Calculated properties

At the r2SCAN+SOC level, a (110)-oriented surface of monoclinic Ba3LaS4 (space group P2/c) (11.1-Å-thick slab) shows a work function of 1.4 eV.

According to vdW-DF2, a neutral Se interstitial in Cs2SeCl6 (space group Fm-3m) (36-atom cell, from the pure elements) (remark: doubtful: it includes the strain energy of another functional's geometry) has a defect formation energy of 1.3 eV.

At the DFT-LDA level, a (001)-oriented surface of orthorhombic MoRu6Al5 (space group Immm) (19.0-Å-thick slab) shows a calculated band gap of 0.0 eV.

At the HSE12s level, a (100)-oriented surface of body-centered tetragonal Ga (11.2-Å-thick slab) (remark: doubtful) shows a density of states within about 0.2 eV of the Fermi level of 0.397 states/eV per atom.

According to GGA-PBEsol, a substitutional Ta impurity at the Cd site (Ta_Cd) in B1 CdSe (substituted fraction x = 1/27) has a density of states within about 0.4 eV of the Fermi level of 0.209 states/eV per atom.

At the PET-OMat-S (machine-learned potential) level, HfTiTe3 (space group P21/m) shows an energy of formation of -0.8 eV/atom.

At the GGA-PBEsol level, trigonal VB2 (space group P-3m1) shows a density of states within about 0.4 eV of the Fermi level of 0.393 states/eV per atom.

According to GGA-PBEsol, a substitutional Au impurity at the Co site (Au_Co) in orthorhombic BaCoGa4 (space group Pmma) (substituted fraction x = 1/4) has a substitution energy of 0.1 eV.

According to GGA-PBEsol, orthorhombic AlGaSiO5 (space group Cmc21) (remark: doubtful: two programs disagree under PBEsol) has a hole mass (harmonic mean over directions) of 1.823 m_e.

According to r2SCAN+SOC, a (11-20)-oriented surface of hexagonal Zr4SiC2P (space group P-6m2) (6.7-Å-thick slab) has a work function of 3.1 eV.

At the r2SCAN-L level, a substitutional Zn impurity at the Pd site (Zn_Pd) (12-fold site) in tetragonal Pd5InGe (space group P4/mmm) (substituted fraction x = 1/20) (remark: doubtful: it includes the strain energy of another functional's geometry) shows a substitution energy of -0.1 eV.

At the SevenNet-l3i5 (machine-learned potential) level, monoclinic In3Ga3As2Sb4 (space group Cm) shows an energy of formation of -0.2 eV/atom.

At the GGA-PBEsol level, Pt2Ni (space group I4/mmm) shows a volume of 14 Å³/atom.

According to v2-sregTM, the (010) surface of PtAl3 (space group Pnma) (11.5 Å film) has a density of states within about 0.2 eV of the Fermi level of 0.293 states/eV per atom.

At the GGA-PBEsol level, Pd substituting for Ti in rock-salt TiC (space group Fm-3m) (1 in 16) shows a substitution energy of 4.9 eV.

At the r²SCAN level, orthorhombic Ti15In6BiAs2 (space group Fmmm) shows a volume of 18 Å³/atom.

According to r²SCAN, a substitutional P impurity at the Se site (P_Se) in cubic ordered ZnSe0.25Te0.75 (space group P-43m) (substituted fraction x = 1/4) (remark: doubtful) has a substitution energy of 1.7 eV.

According to r²SCAN, the neutral In self-interstitial (In_i) in tetragonal MgLa2InN (space group P4/mmm) (simulation box of 30 atoms) has a density of states within about 0.4 eV of the Fermi level of 0.394 states/eV per atom.

At the r2SCAN+SOC level, a substitutional Pb impurity at the Sb site (Pb_Sb) in tetragonal Ti2Ni9Sb (space group P4/mmm) (substituted fraction x = 1/4) (remark: doubtful: it includes the strain energy of another functional's geometry) shows a substitution energy of 1.0 eV.

According to r²SCAN, a substitutional P impurity at the Mo site (P_Mo) in scheelite-type BaMoO4 (substituted fraction x = 1/4) has a substitution energy of 1.3 eV.

At the r2SCAN+SOC level, a (110)-oriented surface of tetragonal LaRhGe (space group I41md) (6.1-Å-thick slab) (remark: doubtful: it includes the strain energy of another functional's geometry) shows a surface energy of 1.0 J/m2.

At the PBEsol+U level, tetragonal UOS (space group P4/nmm) (remark: doubtful) shows a density of states within about 0.4 eV of the Fermi level of 0.034 states/eV per atom and a spin polarisation near the Fermi level of 45.36 %.

At the HSE level, neutral Pt on the Al site (Pt_Al) (5-fold site) in tetragonal SrPtAl6 (space group P4/mmm) (simulation box of 32 atoms) shows a density of states within about 0.4 eV of the Fermi level of 0.272 states/eV per atom.

At the DFT-LDA level, a substitutional S impurity at the N site (S_N) (next to 2 Al, 3 In and 1 Sc) in monoclinic ScIn2AlN4 (space group P2/m) (substituted fraction x = 1/16) (remark: doubtful: it includes the strain energy of another functional's geometry) shows a substitution energy of 1.7 eV.

At the r²SCAN level, a (100)-oriented surface of monoclinic Y3Sc2InN6 (space group C2/m) (15.0-Å-thick slab) shows an ionization energy of 3.2 eV.

At the r²SCAN level, a neutral Nb-on-Ru antisite in Nb2MoRu (space group P4/mmm) (32-atom cell) shows a mean outward shift of the defect site's first shell of neighbours of 0.015 Å and a largest shift of a host atom of 0.027 Å.

At the GGA-PBEsol level, the (100) surface of FePd3Cu (space group Cmcm) (7.8 Å film) (remark: doubtful) shows a density of states within about 0.2 eV of the Fermi level of 0.713 states/eV per atom and a spin polarisation near the Fermi level of -52.39 %.

At the GGA-PBEsol level, a neutral Ga monovacancy (V_Ga) in triclinic La3In3Ga (space group P-1) (28-atom simulation cell, with respect to the elemental phases) shows a defect formation energy of 2.0 eV.

According to MS-PBEl, In substituting for Sb in Zr6VSb2 (space group P31m) (1 in 6) has a density of states within about 0.4 eV of the Fermi level of 0.891 states/eV per atom.

According to HSE, a (100)-oriented surface of tetragonal FrAlGe (space group P4/nmm) (10.8-Å-thick slab) (remark: doubtful: it includes the strain energy of another functional's geometry) has a surface energy of 0.3 J/m2.

At the MACE-MPA-0 (machine-learned potential) level, the (100) surface of Pt5Sn (space group C2/m) (16.7 Å film) shows a surface energy of 1.6 J/m2.

According to r²SCAN, rock-salt YN (space group Fm-3m) has a volume of 15 Å³/atom. In the lab, it shows a volume of 14.50 Å³/atom (diffraction).